Computed values

According to r2SCAN, Mn2N (space group P-31m) (spins parallel) (remark: doubtful) has an atomic volume of 10.0 Å^3/atom.
According to r2SCAN, Ga5As2Sb3 (space group R-3m) has an atomic volume of 21.7 Å^3/atom.
According to PET-OMat-S (machine-learned potential), V5Ir (space group Cmmm) (at 6 GPa) has an atomic volume of 13.1 Å^3/atom.
At the r2SCAN level, Al5C3N (space group P6_3mc, no. 186) shows an atomic volume of 11.3 Å^3/atom. Experimentally, Al5C3N (P63mc) has a volume of 11.22 Å³/atom (diffraction).
At the PBEsol level, Na2Ni3O4 (space group Immm) shows an atomic volume of 10.2 Å^3/atom.
At the SevenNet-l3i5 (machine-learned potential) level, copper(II) hexafluorozirconate (space group R-3, no. 148) shows an atomic volume of 15.8 Å^3/atom.
According to optB86b-vdW, alpha-O (space group C2/m) (started as C2/m) has an atomic volume of 17.0 Å^3/atom.
According to PBEsol, Cs2KVBr6 (space group Fm-3m) (no spin) has an atomic volume of 34.4 Å^3/atom.
According to PBEsol, HfZr2CrC4 (space group C2/m, no. 12) has an atomic volume of 11.5 Å^3/atom.
According to r2SCAN+rVV10, Y2ScZn6Al6 (space group Fmmm, no. 69) (uniaxial strain ∥ [001]: +1.2%) has an atomic volume of 17.7 Å^3/atom.
According to r2SCAN, BaSbO3 (space group C2/m, no. 12) (uniaxial strain ∥ [001]: +1.5%) has an atomic volume of 15.3 Å^3/atom.
At the PBEsol level, Y2Pd3ZnSi4 (space group P-4m2, no. 115) ((001) in-plane biaxial strain of +1%) shows an atomic volume of 16.9 Å^3/atom.
According to PET-OMAD-S+D3(BJ) (machine-learned potential), C5FeO5 (space group C2/c) (at 4.5 GPa) has an atomic volume of 12.1 Å^3/atom. In experiments on C5FeO5 (C2/c) at ambient pressure, the volume is 16.01 Å³/atom (diffraction).
At the HSE06 level, Mn2InTaO6 (space group R3) shows an atomic volume of 11.8 Å^3/atom.
At the PBEsol level, Hf3ZrC2 (space group C2/m, no. 12) shows an atomic volume of 16.2 Å^3/atom.
According to optB88-vdW, Cs2UO4 (space group I4/mmm) (+2.25% biaxial strain in the (001) plane) has an atomic volume of 21.2 Å^3/atom.
At the PBEsol level, BaPbTa2O6 (space group P4/mmm, no. 123) ((001) in-plane biaxial strain of -1%) shows an atomic volume of 13.2 Å^3/atom.
According to PBEsol, BaCeCo2O6 (space group P4/mmm, no. 123) (external pressure of 4 GPa) has an atomic volume of 10.6 Å^3/atom.
According to OFR2, CoV (space group Pm-3m, no. 221) (uniaxial strain ∥ [110]: -1%) has an atomic volume of 11.8 Å^3/atom.
According to AM05, MgIr2Sn2 (space group P-3m1, no. 164) has an atomic volume of 18.6 Å^3/atom.
At the HSE06+D3(BJ) level, VTeS (space group P2/m, no. 10) (treated as non-magnetic) shows an atomic volume of 19.0 Å^3/atom.
According to CHGNet 0.3.0 (machine-learned potential), Sn6S5 (space group C2/m, no. 12) (remark: doubtful: it relaxed to a cell whose proportions differ from the given one's by over 8%) has an atomic volume of 26.0 Å^3/atom.
At the LDA level, MnFe3PtCo (space group Pmm2, no. 25) (remark: doubtful) shows an atomic volume of 10.9 Å^3/atom.
According to PET-OMat-S (machine-learned potential), Ti3Nb4N7 (space group R-3m) (at 1.5 GPa) has an atomic volume of 10.4 Å^3/atom.